According to LDA, rhombohedral YGaF$_{6}$ (R$\bar{3}$) has a mean electron mass of 0.57 electron masses.
At the PET-MAD-S 1.6 (machine-learned potential) level, Li3F2Cl (P-3m1) shows a bulk modulus of 53 GPa.
According to PET-OMAD-S (machine-learned potential), Mo2GeSi3 (P4/mmm) has a volume of 14 Å³ per atom.
According to r²SCAN, tetragonal W$_{8}$Pd (I4/mmm) has a volume of 16 Å³ per atom.
At the GGA-PBEsol level, monoclinic Cs$_{2}$Rb$_{2}$IBr$_{3}$ (Cm) shows a volume of 45 Å³ per atom.
According to HSE06, tetragonal SiSe$_{2}$ (P4$_{1}$2$_{1}$2) (remark: doubtful) has a highest zone-centre vibration of the computed cell of 461.9 cm⁻¹.
According to HSE06, hexagonal YAl$_{2}$ (P6/mmm) (-2% biaxial strain in the (0001) plane) has a volume of 20 Å³ per atom.
According to HSE06, rhombohedral Ba$_{2}$SSe (R$\bar{3}$m) has a calculated band gap of 3.0 eV.
According to GGA-PBEsol, BaZrO3 (R-3) has a highest zone-centre vibration of the computed cell of 642.3 cm⁻¹.
According to HSE06, SrBaSi (P42/mmc) has a calculated band gap of 0.2 eV.
According to r²SCAN, monoclinic Ga$_{4}$Al$_{2}$AsP$_{5}$ (Cm) has a static permittivity of 11.
At the GGA-PBEsol level, Sn3GeSi6 (R3m) (+2.25% shear strain between [0001] and [11-20]) shows a lowest optical phonon at the zone centre (negative if imaginary) of 38.82 cm⁻¹.
At the LDA level, rhombohedral Li$_{2}$CaPbBr$_{6}$ (R3) shows a calculated band gap of 3.5 eV.
According to PBEsol+D4, cubic Cs$_{3}$SeO$_{4}$F (P$\bar{4}$3m) (on the lattice of Cs3TeO4F) has a lowest optical phonon at the zone centre (negative if imaginary) of 30.98 cm⁻¹.
According to optB88-vdW, cubic MgSnF$_{6}$ (Fm$\bar{3}$m) (at 16 GPa) has a volume of 14 Å³ per atom.
According to rigid-ion Morse (force field), monoclinic Zr$_{3}$GeO$_{8}$ (C2/m) has a volume of 12 Å³ per atom. In the lab, Zr3GeO8 (I-42m) shows a volume of 10.91 Å³/atom (diffraction).
At the OFR2 level, orthorhombic CaAuCu (Imm2) shows a volume of 20 Å³ per atom.
At the r2SCAN+rVV10 level, 2H-MoTe$_{2}$ (remark: without LO-TO splitting) shows a top optical phonon of 292 cm⁻¹. Measurements on it find a highest zone-centre phonon of 290 cm⁻¹ (micro-Raman).
According to LDA, tetragonal LaCu$_{2}$AsP (I4mm) has a volume of 17 Å³ per atom.
At the DD-RSH-CAM level, rhombohedral CsAlC$_{2}$O$_{6}$ (R$\bar{3}$) shows a calculated band gap of 9.3 eV.
According to HSE06, monoclinic LuFCl$_{2}$ (C2/c) has a calculated smallest direct gap of 6.422 eV.
At the HSE06 level, RbLiO (P4/nmm) shows a calculated smallest direct gap of 1.865 eV.
At the PET-MAD-S 1.6 (machine-learned potential) level, tetragonal Sr$_{5}$Se$_{4}$Te (I4/m) shows a bulk modulus of 42 GPa.
According to r2SCAN+rVV10, tetragonal Rh$_{5}$Cd (P4/mmm) (-1.2% uniaxial strain along [110]) has a volume of 14 Å³ per atom.